Calculated properties

At the GW (G₀W₀@PBE) level, dihydrogen monoxide (H2O) [P4_2nm] (uniaxial [001] strain of +2.4%) shows a theoretical band-gap energy of 8.97 eV. Experimentally, unstrained H2O (ice, P63/mmc) has an optical gap of 7.4 eV (ultraviolet absorption edge).

At the PBE level, RuTl2 [I4_1/amd] shows a theoretical band-gap energy of 0.00 eV.

At the r2SCAN level, Al7P4As3 [R3m] (R3m order with 43% unlike pairs) shows a theoretical band-gap energy of 1.72 eV.

At the LDA level, SnSi7 [P21/m] (+1.6% uniaxial strain along [001], other dimensions held) shows a theoretical band-gap energy of 0.00 eV.

At the HSE06@PBE level, GeSi3O8 [C2] (at 8 GPa) shows a theoretical band-gap energy of 6.80 eV.

At the HSE03 level, Ge2O6Sn [C222] shows a theoretical band-gap energy of 4.12 eV.

At the r2SCAN level, half-Heusler HfPtSn (in the unit cell of TiPtSn) shows a theoretical band-gap energy of 1.16 eV.

According to r2SCAN, AuO6Ti2Y [Pmn2_1] has a theoretical band-gap energy of 1.49 eV.

At the GW (G₀W₀@PBE) level, CaHgOS [P63mc] (+1.6% biaxial strain in the (0001) plane) shows a theoretical band-gap energy of 1.56 eV.

At the PBEsol level, BaHgO2 [P3_121] shows a theoretical band-gap energy of 2.49 eV.

According to PBE, GeN4Si2 [I-42d] has a theoretical band-gap energy of 3.02 eV.

At the PBE0@PBE level, hafnium(IV) sulfide (HfS2) [P4_2/nmc] shows a theoretical band-gap energy of 2.17 eV. In the lab, HfS2 (1T, CdI2-type, P-3m1) shows a band gap of 1.99 eV (300 K, optical absorption).

At the PBEsol level, hexagonal tungsten(IV) sulfide shows a theoretical band-gap energy of 0.95 eV. Measurements on it find a band gap of 1.35 eV (2H, single crystal, 300 K, indirect, optical absorption).

According to PBE, Al6InO12Y [P1] has a theoretical band-gap energy of 3.44 eV.

According to HSE03, indium mononitride (InN) has a theoretical band-gap energy of 0.54 eV. Measurements on InN (P63mc) find a band gap of 0.7 eV (wurtzite, 298 K, approximate).

At the HSEsol level, half-Heusler CoSbZr [F-43m] shows a theoretical band-gap energy of 1.56 eV.

According to HSEsol, GaInNSb [Pm] has a theoretical band-gap energy of 0.00 eV.

At the r2SCAN level, Ca2HfO6Sn [Fm-3m] shows a theoretical band-gap energy of 4.55 eV.

According to revPBE, Al3Ga5N8 [P3m1] has a theoretical band-gap energy of 2.60 eV.

According to HSE06@PBE, a sheet of Mo2S3Se (+0.5% biaxial strain in its plane) has a theoretical band-gap energy of 2.24 eV.

At the mBJ level, BiLiO6Ti2 [P4/mmm] (in the unit cell of LiBiHf2O6) shows a theoretical band-gap energy of 2.38 eV.

According to WC, HfWCSi [R3m] (-0.8% biaxial strain in the (0001) plane) has a theoretical band-gap energy of 0.00 eV.

At the PBE level, AlGaLaO6Y [R3] (-3% equibiaxial strain in (0001)) shows a theoretical band-gap energy of 4.82 eV.

At the PBE level, Nb2S3Te [P3m1] shows a theoretical band-gap energy of 0.00 eV.